Task: estimate the PBEsol result for a neutral Ni vacancy (next to 6 Ni and 6 Rh) in Rh3Ni5 in I-4m2 (32-atom cell).
Answer: electronic DOS in a window of about ±0.4 eV centered on the Fermi energy 1.654 states/eV per atom, spin polarization near EF -19.35 %, net spin magnetization integrated over the cell 15.86 μ_B and maximum atom-resolved spin moment 0.731 μ_B

Q: What does PBEsol give for Hf substituting for Ta in Ti5Ta in P-62m (1 in 6)?
A: The energy of substitution is -0.16 eV.

Q: What does PBEsol give for the neutral P self-interstitial in BPSe4 in I-4, no. 82 (relative to the pure elements, supercell of 30 atoms)?
A: The E_f is 1.70 eV.

Task: estimate the optPBE-vdW result for Li2RbF3(100) in I4/mmm, no. 139 (9.6 Å thick).
Answer: calculated band-gap energy 5.30 eV

Q: What does r2SCAN give for Hf on the Ga site in 3R-GaAgO2 (substitution level 1/7)?
A: The cell length a is 3.018 Å, the unit-cell parameter c is 19.02 Å, the mean distance between the dopant and its 6 nearest neighbours is 2.085 Å and the relative change in mean atomic volume is 4.459 %.

Q: What does PBEsol give for ordered Mg0.4Cd0.6S0.2Se0.8 in R3m, no. 160?
A: The B0 is 51 GPa.

Q: What does PBEsol give for RaS2(010) in C2/c, no. 15 (7.2 Å thick)?
A: The valence band maximum below the vacuum level is 3.50 eV.

Task: estimate the PBEsol result for a neutral Ti antisite on the Sb site (next to 10 Ti) in PtTi10Sb5 in I422, no. 97 (32-atom supercell).
Answer: electronic DOS in a window of about ±0.4 eV centered on the Fermi energy 1.005 states/eV per atom

Task: estimate the HSE06 result for a neutral vacant La site in ordered LaIr2Ge0.5Si1.5 in P-4m2, no. 115 (30-atom supercell).
Answer: electronic DOS in a window of about ±0.4 eV centered on the Fermi energy 0.414 states/eV per atom

Q: What does r2SCAN give for PtIrSi in F-43m, no. 216?
A: The cell length a is 5.637 Å, the volumetric mass density is 15.40 g/cm^3, the mean nearest-neighbour (NN) spacing is 2.441 Å and the shortest interatomic distance d_min is 2.441 Å.

Q: What does PBEsol give for ScSe2 in C2/m, no. 12?
A: The calculated band-gap energy is 0.00 eV.

Task: estimate the AM05 result for Br substituting for O (site 3 of 3) in Sr2SnO4 in P42/ncm (1 in 16).
Answer: calculated largest energy gap near the Fermi level 1.933 eV and calculated E_gap (HOMO-LUMO) 0.000 eV
When undoped Sr2SnO4 (Cmce) is measured, the optical gap is 4.6 eV (roughly, at an unstated temperature, by optical absorption).

Task: estimate the r2SCAN result for AlCuAg(010) in P21/m, no. 11 (8.8 Å thick).
Answer: mean nearest-neighbour (NN) spacing 2.620 Å, film thickness (nucleus to nucleus) 6.888 Å and shortest interatomic distance d_min 2.547 Å

Q: What does BEEF-vdW give for SnCrO4 in I-4m2, no. 119?
A: The net magnetization is 0.33 μ_B/atom.

Q: What does r2SCAN give for In8Sr(100) in I4/mmm, no. 139 (19.6 Å thick) (remark: doubtful: the cells may differ in a second way, such as a distortion that only some of them made, so their differences needn't come from the stated change)?
A: The surface formation energy is 0.33 J m-2.

Task: estimate the HSE06 result for Pd3ScCa2(110) in P4/mmm, no. 123 (9.5 Å thick) (remark: doubtful: it includes the strain energy of another functional's geometry).
Answer: surface formation energy 0.78 J m-2

Q: What does PBEsol give for HgCsBrI2(100) in P21/m, no. 11 (7.8 Å thick)?
A: The electron affinity (EA) is 3.38 eV.

Task: estimate the r2SCAN result for FeLa2MgO6 in R-3, no. 148.
Answer: cell length a 5.553 Å and unit-cell parameter c 13.31 Å

Task: estimate the TASK result for a thin film exposing the (010) face of HgCd2Te3 (around 14 Å thick, {110} surface in the parent cubic setting, substitutional S on the outermost Te sites).
Answer: electron affinity (EA) 3.93 eV

Task: estimate the r2SCAN result for Sn on the Ge site in Cu2GeTe3 in Cm, no. 8 (substitution level 1/5).
Answer: energy of substitution -0.28 eV

Task: estimate the r2SCAN result for P on the Te site (site 1 of 6) in Mo3TiSe2Te6 in P3m1, no. 156 (substitution level 1/18) (remark: doubtful: it includes the strain energy of another functional's geometry).
Answer: energy of substitution 0.53 eV

Task: estimate the HSE03 result for BaRhPdBi2 in P21/m.
Answer: calculated band-gap energy 0.00 eV

Q: What does N12 give for a thin film exposing the (110) face of Bi4CuAu5 (thickness ~12 Å, P replacing the outermost Bi atoms)?
A: The electron work function is 4.35 eV.

Task: estimate the HSE06 result for the (11-20) surface of BaSrSbI in R3m (7.3 Å film).
Answer: calculated band-gap energy 1.16 eV